PtS2, sheet
functional: r²SCAN
calculated E_gap: 2.03 eV

MgO3Zn2 (space group Cm, no. 8)
functional: HSE06@PBE
calculated E_gap: 3.44 eV
observed: MgO3Zn2 (alloy, P63mc): band gap 3.99 eV (film, optical transmission)